PET-MAD-S 1.6 (machine-learned potential) run on sigma-phase Ta2Al finished: average volume per atom = 17.0 Å³/atom
LDA run on TaNi7 (space group P-6m2) finished: average volume per atom = 10.8 Å³/atom
r²SCAN run on Sc3IrO6 (space group R-3), (0001) in-plane biaxial strain of -0.5% finished: average volume per atom = 11.8 Å³/atom
PBEsol run on Ti2Cr2CN3 (space group Cmm2), [001] axis strained uniaxially by +1.5% finished: average volume per atom = 9.0 Å³/atom
PBEsol run on La2LuSn2 (space group Immm) finished: average volume per atom = 30.3 Å³/atom
PBEsol run on PbHfS3 (space group Pm-3m) finished: average volume per atom = 23.5 Å³/atom [lab value: PbHfS3 (Pnma): volume = 23.40 Å³/atom (diffraction)]
PBEsol run on MnPb3S2Te2 (space group R-3m) finished: average volume per atom = 26.7 Å³/atom
PET-OMat-S (machine-learned potential) run on AgLiWO4 (space group I-4) finished: average volume per atom = 16.7 Å³/atom
r²SCAN run on WIrNi4 (space group F-43m), (001) in-plane biaxial strain of -1.5% finished: average volume per atom = 11.5 Å³/atom
PET-MAD-S 1.6 (machine-learned potential) run on Ga4AlN2As3 (space group R3m) finished: average volume per atom = 17.6 Å³/atom
PBEsol run on Ni2AlB2 (space group Cmmm) finished: average volume per atom = 9.1 Å³/atom
PBEsol run on Sc4ZrN (space group C2/c) finished: average volume per atom = 19.4 Å³/atom
PBEsol run on FeZn2 (space group Pnma) finished: average volume per atom = 12.5 Å³/atom
PET-MAD-S 1.6 (machine-learned potential) run on Fr4NaAg3S4 (space group C2/m), at 4 GPa finished: average volume per atom = 29.8 Å³/atom
HSE06+D3 run on C5H4N2O3Te2 (space group P-1) finished: average volume per atom = 14.2 Å³/atom
r²SCAN run on TaWMo2C4 (space group P3m1), (0001) in-plane biaxial strain of +1% finished: average volume per atom = 10.8 Å³/atom